Computed values

| crystal | space group | system | theory | remark | result | expt. |
|---|---|---|---|---|---|---|
| intermetallic NbVW2 | Cmmm | - | r²SCAN | - | lattice constant a 3.158 Å; lattice constant b 4.510 Å; lattice constant c 8.807 Å; density 13.54 g/cm³; mean distance to the nearest neighbour 2.645 Å | - |
| PdSe2 (palladium selenide) | P21/c | - | r²SCAN+rVV10 | without LO-TO splitting | highest zone-center phonon frequency 262 cm-1 | PdSe2 (orthorhombic puckered pentagonal layered, Pbca): highest zone-centre phonon = 271.5 cm⁻¹ (300 K, Raman) |
| InGaSSe2 | Cc | - | optB86b-vdW | - | mean electron effective mass 0.22 m_e | - |
| intermetallic Nb10CoIr | C2/m | - | r²SCAN | - | formation energy -0.12 eV/atom | - |
| BaAg2Se2 (barium silver selenide) | P-3m1 | - | HSE06 | - | calculated smallest direct gap 1.575 eV | - |
| La2ZnSi (lanthanum zinc silicide) | Amm2 | - | PBEsol | - | volume 25.3 Å³/atom | - |
| Hf2S (hafnium sulfide) | P63/mmc | (0001)-plane biaxial strain: +0.75% | MACE-MPA-0 (machine-learned potential) | - | lowest optical phonon at the zone centre (negative if imaginary) 61.61 cm⁻¹ | - |
| SnZnAu2Se3S | Cm | - | r²SCAN0 | - | calculated band gap 1.38 eV | - |
| Mg2Sc6NO | Fm-3m | - | HSE06 | - | lowest optical phonon at the zone centre (negative if imaginary) 93.82 cm⁻¹ | - |
| La2RuPd | Fm-3m | - | vdW-DF | - | density of states within about 0.2 eV of the Fermi level 0.614 states/eV per atom; mean Fermi velocity 3.524 10⁵ m/s | - |
| anhydrite (CaSO4) | - | - | HSE06+BSE | - | binding energy of the lowest direct exciton 1.523 eV; energy of the lowest bright exciton 7.281 eV; refractive index at 589 nm with excitons 1.709 | refractive index = 1.575 (anhydrite) |
| intermetallic Sc3Ga | I4/mmm | - | PBEsol | without LO-TO splitting | highest zone-center phonon frequency 279 cm-1 | - |
| Be2AsN3 | Cmc21 | - | r²SCAN | - | transverse speed of sound in a polycrystal 6.133 km/s; elastic Debye temperature 981.0 K | - |
| TiN (titanium nitride) | - | under +3.6% shear between [001] and [110] | PBEsol | - | electron-phonon coupling constant λ 0.670; electrons' mean free path at 300 K 4.374 nm | - |
| alpha-LiGaO2 | R-3m | - | PBEsol | - | highest zone-centre vibration of the computed cell 566.8 cm⁻¹ | - |
| Al2PSb | P-4m2 | +2% biaxial strain in the (110) plane | r²SCAN | - | lattice constant a 4.114 Å; lattice constant c 5.955 Å; density 3.409 g/cm³; mean distance to the nearest neighbour 2.495 Å; shortest distance from P to its first shell of neighbours 2.447 Å; longest distance from P to its first shell of neighbours 2.447 Å | - |
| AgBS2 | C2/m | - | PBEsol | without LO-TO splitting | highest zone-center phonon frequency 938 cm-1 | - |
| Hg2CdTeSSe | P21 | - | WC | - | calculated band gap 0.00 eV | - |
| In5B2Sb3As4 | R3m | - | PET-OMAD-S (machine-learned potential) | - | shear modulus (Hill average) 19.85 GPa; Young's modulus (Hill average) 53.26 GPa; elastic constant C11 75.70 GPa; elastic constant C12 43.02 GPa; elastic constant C13 38.00 GPa; elastic constant C33 123.8 GPa | - |
| intermetallic VWAuPt | Pmmm | in the unit cell of VWRhPt | HSE12s | - | calculated band gap 0.00 eV | - |
| Y2H2SeS3 | Pm | - | LDA | - | calculated band gap 1.78 eV | - |
| CsSrInBr6 (cesium strontium indium bromide) | P312 | in the unit cell of CsSrInCl6 | PBEsol | - | lowest optical phonon at the zone centre (negative if imaginary) -32.75 cm⁻¹; mean electronic relative permittivity 3.225; long-wavelength refractive index (mean over directions) 1.796; birefringence (extraordinary less ordinary index) -0.057 | - |
| intermetallic ZrNi4Cu | F-43m | - | HSE12+SOC | - | calculated band gap 0.00 eV | - |
| Rb2HfF6 | P-3m1 | - | PBEsol | - | volume 17.2 Å³/atom | volume = 17.43 Å³/atom (diffraction) |